First-principles data

Compound, Symmetry, System, lab value, Method, Remark, Result
Fe3CoPt4, P4/mmm, "(110) surface, 5.7 Å film", -, HISS, -, calculated bandgap energy 0.0 eV
KTlCdSnTe4, I222, -, -, vdW-DF-cx, -, m_h* (harmonic average over directions) 0.625 m0
tetragonal MgTl₂SiSe₄ (100) surface, I4̄2m, 4.0 Å thick film, -, LAK, doubtful: it includes the strain energy of another functional's geometry, surface energy per unit area 0.3 J/m²
TaNi7As2, I4/mmm, -, -, HSE06, doubtful: it includes the strain energy of another functional's geometry, formation energy -0.2 eV atom⁻¹
Sr2Pd5P2, P4/mmm, "neutral Sr vacancy (12-fold site), 36-atom cell", -, HSE06, -, mean density of states in a window of roughly ±0.4 eV centred on E_F 0.358 states/eV per atom
rhombohedral V₂WMo₂ (101̄1) surface, R3̄m, 7.2 Å thick film, -, r²SCAN+rVV10, -, mean density of states in a window of roughly ±0.2 eV centred on E_F 1.018 states/eV per atom
WMoTe₂SSe, -, isolated sheet, -, PBEsol, -, calculated bandgap energy 1.4 eV
Co2AlSi, Fm-3m, "Ga substituting for Si, 1 in 8", -, r²SCAN, -, ΔE_sub 0.6 eV
tetragonal ZnGa₃Al₁₂, P4/mmm, "neutral vacancy on the Ga sublattice (site 2 of 2), 32-atom supercell", -, r²SCAN, -, mean density of states in a window of roughly ±0.4 eV centred on E_F 0.382 states/eV per atom
triclinic GeSnSSe₃, P1, -, -, HSE06, -, calculated bandgap energy 0.9 eV
monoclinic Pb₂SeO₄F₂ (001) surface, C2/c, 8.3 Å thick film, -, HISS, -, ionization potential 7.6 eV
RbK2BiI6, R3, "Cs substituting for K (site 1 of 2), 1 in 8", -, vdW-DF3-opt2, doubtful: it includes the strain energy of another functional's geometry, ΔE_sub -0.2 eV
MgSnF6, R-3, "Sb substituting for Sn, 1 in 4", -, PET-OMat-S+D3(BJ) (machine-learned potential), -, ΔE_sub 1.8 eV
monoclinic Ag₆ZnGa₅ (010) surface, C2/m, 4.4 Å thick film, -, LDA, doubtful, mean density of states in a window of roughly ±0.2 eV centred on E_F 0.615 states/eV per atom
Pd8Ga2Ge, Immm, "(001) surface, 11.4 Å film", -, HSE06, -, mean density of states in a window of roughly ±0.2 eV centred on E_F 0.296 states/eV per atom
rhombohedral UPt (112̄0) surface, R3̄m, 4.3 Å thick film, -, PBEsol+SOC, -, mean density of states in a window of roughly ±0.2 eV centred on E_F 2.398 states/eV per atom; largest on-site spin moment 2.014 Bohr magnetons; max. abs. orbital moment on a single atom 1.375 Bohr magnetons
monoclinic Ca₂Pd₂In₃, C2/m, -, -, PET-OMat-S (machine-learned potential), -, formation energy -0.6 eV atom⁻¹
ScSe2, -, "Y substituting for Sc in a sheet, 1 in 12", -, HSE06, -, calculated widest band gap in the vicinity of the Fermi level 2.654 eV; calculated E_LUMO − E_HOMO 2.654 eV
orthorhombic molybdenum(VI) oxide, -, "Ag substituting for Mo, x_Ag = 25%", "undoped MoO3 (orthorhombic alpha-MoO3, Pnma): band gap = 3.2 eV", DD-r²SCANH, -, calculated widest band gap in the vicinity of the Fermi level 0.432 eV; calculated E_LUMO − E_HOMO 0.432 eV; net magnetic moment of the simulation cell (spin only) 3 Bohr magnetons; largest on-site spin moment 0.938 Bohr magnetons
orthorhombic AuSb, Pnma, -, -, optB86b-vdW, -, mean density of states in a window of roughly ±0.4 eV centred on E_F 0.386 states/eV per atom
rhombohedral Mn₂Pd₄SnSb, R3̄m, "Bi substituting for Sb, on 1 of 4 sublattice sites", -, PBEsol, -, mean density of states in a window of roughly ±0.4 eV centred on E_F 0.477 states/eV per atom; spin polarization P close to the Fermi level -15.49 %; net magnetic moment of the simulation cell (spin only) 33.83 Bohr magnetons; largest on-site spin moment 4.020 Bohr magnetons
monoclinic MgZn₆O₇, Cm, "Ag substituting for Zn (site 3 of 6), on 1 of 18 sublattice sites", -, DD-PBE0, -, calculated widest band gap in the vicinity of the Fermi level 1.443 eV; calculated E_LUMO − E_HOMO 1.401 eV; net magnetic moment of the simulation cell (spin only) 1 Bohr magnetons; largest on-site spin moment 0.383 Bohr magnetons
MnNi2Al3, P4/mmm, "Tl substituting for Al (13-fold site), 1 in 12", -, r²SCAN+rVV10, -, mean density of states in a window of roughly ±0.4 eV centred on E_F 0.440 states/eV per atom; spin polarization P close to the Fermi level -1.46 %; net magnetic moment of the simulation cell (spin only) 12.22 Bohr magnetons; largest on-site spin moment 3.303 Bohr magnetons
monoclinic Co₆Hf₂ZrSi₆, C2/m, "neutral vacancy on the Hf sublattice, 30-atom supercell", -, r²SCAN, -, average displacement of first-nearest-neighbor atoms away from the defect site -0.002 angstrom; largest host-atom relaxation distance 0.079 angstrom